Computed values

crystal, symmetry, system, method, remark, V/N [A^3/atom], experimental value
NbCr₅Mo₆, Immm, -, PET-OMat-S (machine-learned potential), -, 14.3, -
Ni6AlSe2, I4mm, -, PET-OMat-S (machine-learned potential), -, 13.3, -
SrPd₂In, Pmma, biaxially strained by -2% in the (001) plane, PET-MAD-S 1.6 (machine-learned potential), -, 22.3, -
UNi₂Al₃, P6/mmm, -, PBEsol, not the ground state, 15.1, -
Ge₉Sn, I4̄, biaxially strained by +1.6% in the (001) plane, r2SCAN, -, 24.4, -
MnFe₄Pt₃, Pmm2, -, MACE-MPA-0 (machine-learned potential), not the ground state, 13.8, -
NbS₂, P4₂/mnm, -, HISS, -, 20.0, -
In6PAs5, C222, +1% biaxial strain in the (100) plane, SOGGA11, -, 28.7, -
InGa₃Al₂N₆, C222, -, PBEsol, -, 11.7, -
Al₄As₃Sb, I2₁2₁2₁, -, r2SCAN, -, 24.4, -
C₁₂H₁₄Cl₄N₄O₂Pt, P1̄, -, r²SCAN+D3(BJ), -, 10.9, "volume = 11.25 Å³/atom (173 K, diffraction)"
LaMnGe, P4/nmm, uniaxial strain ε = -2% along [001], PET-OMat-S (machine-learned potential), -, 21.8, -
Ga₅Al₃Se₇S, P3m1, -, r²SCAN+D3(BJ), -, 24.2, -
Zr₂PtCo, P2₁/m, -, MACE-MPA-0 (machine-learned potential), -, 17.9, -
CB₄Cl₆O, R3m, -, PET-MAD-S 1.6+D3(BJ) (machine-learned potential), -, 21.3, "volume = 22.69 Å³/atom (292 K, diffraction)"
PtPd₂Cu₉, P4/mmm, uniaxial strain ε = -2% along [100], EAM (force field), -, 12.3, -
Sc₃TeS₂, P3̄m1, biaxially strained by -2.25% in the (0001) plane, r²SCAN+D3(BJ), -, 21.7, -
TiNi₆Al, Pmm2, -, vdW-DF-C09, -, 11.2, -
AuCu₄, I4/mmm, -, HSE12s, -, 13.3, -
Mo₃RuCN, Imm2, uniaxial strain ε = +0.5% along [100], r2SCAN, -, 12.0, -
NbMo₂SiC₄, P3m1, "P3m1 ordered phase, 30% dissimilar pairs", PET-OMat-S (machine-learned potential), -, 12.6, -
Rh5Al3, Cmmm, -, PBEsol, -, 13.4, -
GdNiGa₄Ge₂, R3̄m, -, MACE-MPA-0 (machine-learned potential), -, 19.2, -
Mo₃Pt₄Co, Cmm2, -, OFR2, -, 14.6, -